First-principles data

r²SCAN+D3 predicts that Cr3C2 (Pnma) (remark: in its own antiferromagnetic order) has a net magnetic moment μ of 0.00 μB per atom. DFT-LDA predicts that FeTe2O5Br (P21/c) (remark: it relaxed far from the starting structure) has a longitudinal sound speed of 3.77 km/s, a transverse acoustic velocity of 2.07 km/s and a Debye temperature of 273 K. HSE predicts that β-K2SO4-type Ba2SiO4 has a theoretical bandgap of 6.42 eV. evGW0 gives RbPb2Cl5 (P21/c) (on the r2SCAN+rVV10 structure) a theoretical bandgap of 5.83 eV. In experiments on it, the band gap is 4.83 eV (monoclinic). revPBE+D3 predicts that Ce3Ga3Ge2O10S3 (P-62c) has an E_form of -2.06 eV per atom. HSE06+D3 gives NaSb (P21/c) an E_form of -0.40 eV per atom. Experiment gives it a formation enthalpy of -66.11 kJ/mol (selected value of Hultgren et al.). PBE+U predicts that Pb2V2O5(SeO3)2 (P-1) has an E_form of -1.76 eV per atom. r²SCAN predicts that hexagonal Laves phase LaOs2 has a cell volume per atom of 19.1 Å^3/atom. Experiment gives LaOs2 (Fd-3m) a volume of 19.29 Å³/atom (diffraction). RPBE gives KTP-type RbTiO(AsO4) an E_form of -1.99 eV per atom. GGA-PBEsol gives Ba3Bi2TeO9 (P-3c1) a cell parameter a of 6.191 Å and a lattice constant c of 14.703 Å. When it is measured, a = 6.183, c = 14.864 Å (diffraction). AM05 gives Tl (P63/mmc) a bulk modulus B of 33 GPa. Experimentally, it has a bulk modulus of 35.9 GPa (298 K, isothermal). vdW-DF2 gives jadarite NaLiHSiB3O8 a bulk modulus B of 60 GPa. PET-MAD, harmonic, on a structure that the potential relaxed and DFT didn't gives zinc-blende AlAs (F-43m) (remark: without LO-TO splitting) a highest-frequency Γ mode without LO–TO splitting of 353 cm-1. Measurements on AlAs (F-43m) find a highest zone-centre phonon of 363 cm⁻¹ (zinc blende, Raman). evGW0 gives TlHgCl3 (Pnma) (on the r2SCAN+rVV10 structure) a theoretical direct band gap of 4.57 eV. Experiment gives it a band gap of 2.74 eV (single crystal, 292 K, optical absorption edge). G0W0 from r²SCAN gives orthorhombic BaBr2 (Pnma) (on the r2SCAN+rVV10 structure) a theoretical bandgap of 6.78 eV. rVV10 predicts that uvarovite (Ca3Cr2Si3O12) has a Cr spin moment of 2.38 μB. AM05 gives Yb (Fm-3m) a longitudinal sound speed of 2.08 km/s, a transverse acoustic velocity of 1.20 km/s and a Debye temperature of 110 K. Measurements on Yb (fcc, Fm-3m) find a longitudinal speed of sound of 1820 m/s. Measurements on Yb (phase not stated) find a Debye temperature of 118 K (low-temperature value). optB88-vdW predicts that L12 LuPt3 (Pm-3m) has a net magnetic moment μ of 0.00 μB per atom. HSE gives chiolite (Na5Al3F14) an E_form of -3.38 eV per atom. As measured, it has a formation enthalpy of -7581.4 kJ/mol, or -3.5716 eV/atom (chiolite, single crystal, 298.15 K, solid-electrolyte emf). PBE+U predicts that α-Bi2Mo3O12 has a cell volume per atom of 14.9 Å^3/atom. As measured, it has a volume of 13.99 Å³/atom (diffraction). PBE+D3 gives Zn2PN3 (Cmc21) a cell parameter a of 9.328 Å, a lattice parameter b of 5.452 Å and a lattice constant c of 4.948 Å. In experiments on it, a = 9.378, b = 5.477, c = 4.924 Å (powder X-ray diffraction, on the paper's own axes). PBE0 predicts that CsCl-type CsI (Pm-3m) has a bulk modulus B of 10 GPa. As measured, it has a bulk modulus of 12.4 GPa (single crystal, 295 K, from single-crystal elastic constants). r²SCAN predicts that TiCl4 (P21/c) has an atomization energy per atom of 3.79 eV per atom. HSE06 with spin-orbit coupling predicts that 1T-PtS2 (P-3m1) (on the r2SCAN+rVV10 structure) has a theoretical bandgap of 1.30 eV. Experiment gives PtS2 (P-3m1) a band gap of 0.95 eV.